First-principles data

intermetallic V2MoCr (F-43m, No. 216), -1.5% (001) biaxial strain; HSE06 hybrid DFT (remark: without LO-TO splitting); top zone-centre optical mode: 340 cm-1
intermetallic TaNi5 (Cmmm, No. 65), -0.75% (001) biaxial strain; PET-OMat-S (machine-learned potential) (remark: without LO-TO splitting); top zone-centre optical mode: 271 cm-1
intermetallic MnCo (Pm-3m, No. 221), +3.6% biaxial strain in (110), no Poisson relaxation; MACE-MPA-0 (machine-learned potential) (remark: without LO-TO splitting); top zone-centre optical mode: 210 cm-1
ordered Cs2Te0.5Se0.5 (P4/mmm, No. 123); PBEsol+D3(BJ)-ATM (remark: without LO-TO splitting); top zone-centre optical mode: 101 cm-1
CoZnSn2O6 (R3); MACE-MPA-0 (machine-learned potential) (remark: without LO-TO splitting); top zone-centre optical mode: 564 cm-1
gold germanide (AuGe) (P6_3/mmc, No. 194); r2SCAN meta-GGA (remark: without LO-TO splitting); top zone-centre optical mode: 160 cm-1
C3BrN (P2_1/m, No. 11); rVV10 (remark: doubtful: it relaxed to a cell whose proportions differ from the given one's by over 8%; without LO-TO splitting); top zone-centre optical mode: 2267 cm-1
lanthanum gold zinc phosphide (LaAuZnP2) (P3m1, No. 156), with the lattice vectors of LaAuZnAs2; HSE06 hybrid DFT (remark: without LO-TO splitting); top zone-centre optical mode: 251 cm-1
InGa4Al2Sb7 (R3m); DFT (PBEsol) (remark: without LO-TO splitting); top zone-centre optical mode: 319 cm-1
H3OCl (R3m); DFT-LDA (remark: doubtful: it relaxed to a cell whose proportions differ from the given one's by over 8%; without LO-TO splitting); top zone-centre optical mode: 2779 cm-1
HgScAu2Si2 (P-6m2); DFT (PBEsol) (remark: without LO-TO splitting); top zone-centre optical mode: 336 cm-1
CTi2 (P-3m1, No. 164); GFN1-xTB (tight binding) (remark: without LO-TO splitting); top zone-centre optical mode: 442 cm-1
TeAsCl (P63mc), +2.4% uniaxial strain along [1-100]; HSE06+D3 (remark: without LO-TO splitting); top zone-centre optical mode: 264 cm-1
CsRbK2BeAs2 (R3m); DFT (PBEsol) (remark: without LO-TO splitting); top zone-centre optical mode: 774 cm-1
KTlInTaSe4 (I222, No. 23); r2SCAN+D3(BJ)-ATM (remark: without LO-TO splitting); top zone-centre optical mode: 277 cm-1
Mg2SnS3O (Cm), +1.8% shear strain between [001] and [010]; r2SCAN meta-GGA (remark: without LO-TO splitting); top zone-centre optical mode: 572 cm-1
Ga6P2AsSb3 (P3m1, No. 156), +1.2% axial strain in the [0001] direction; r2SCAN meta-GGA (remark: without LO-TO splitting); top zone-centre optical mode: 348 cm-1
Sn3GeSi (R3m), +1.8% shear strain between [1-100] and [0001]; GFN1-xTB (tight binding) (remark: without LO-TO splitting); top zone-centre optical mode: 376 cm-1
intermetallic TaPt4 (I4/m, No. 87); SevenNet-l3i5 (machine-learned potential) (remark: without LO-TO splitting); top zone-centre optical mode: 152 cm-1
magnesium lanthanum copper phosphide (MgLaCu2P2) (P-3m1, No. 164); DFT (PBEsol) (remark: without LO-TO splitting); top zone-centre optical mode: 318 cm-1
intermetallic TaMo5 (Cmmm, No. 65), +1% (001) biaxial strain; r2SCAN meta-GGA (remark: without LO-TO splitting); top zone-centre optical mode: 270 cm-1
ordered Cs2AuSb0.5As0.5 (Amm2, No. 38); DFT (PBEsol) (remark: without LO-TO splitting); top zone-centre optical mode: 207 cm-1
intermetallic WFe4 (I4/mmm, No. 139); PET-OMat-S (machine-learned potential) (remark: without LO-TO splitting); top zone-centre optical mode: 286 cm-1
ZnSiAs2 (R3m), at 3 GPa; HSE06 hybrid DFT (remark: without LO-TO splitting); top zone-centre optical mode: 471 cm-1
LaHgSbO (P4/nmm, No. 129), with the lattice vectors of LaHgAsO; r2SCAN meta-GGA (remark: without LO-TO splitting); top zone-centre optical mode: 379 cm-1
tantalum hafnium indium carbide (TaHfInC) (P-3m1, No. 164); MACE-MPA-0 (machine-learned potential) (remark: without LO-TO splitting); top zone-centre optical mode: 540 cm-1
ordered Sc0.4Ga0.2Al0.4N (R3m, No. 160); DFT (PBEsol) (remark: without LO-TO splitting); top zone-centre optical mode: 730 cm-1
AgIn5S4Se4 (P-42m); DFT (PBEsol) (remark: without LO-TO splitting); top zone-centre optical mode: 310 cm-1
zirconium niobium gallium antimonide (ZrNbGa2Sb2) (P4mm, No. 99); r2SCAN meta-GGA (remark: without LO-TO splitting); top zone-centre optical mode: 211 cm-1
BNbO4 (F-43m, No. 216); DFT (PBEsol) (remark: without LO-TO splitting); top zone-centre optical mode: 1119 cm-1
EuC2 (I4/mmm), +1% biaxial strain in the (001) plane; r2SCAN meta-GGA (remark: without LO-TO splitting); top zone-centre optical mode: 1806 cm-1; vs observed: unstrained EuC2 (C2/c): highest zone-centre phonon 1837 cm⁻¹ (powder, Raman)
Ca2BiSbO6 (R-3); r2SCAN meta-GGA (remark: without LO-TO splitting); top zone-centre optical mode: 677 cm-1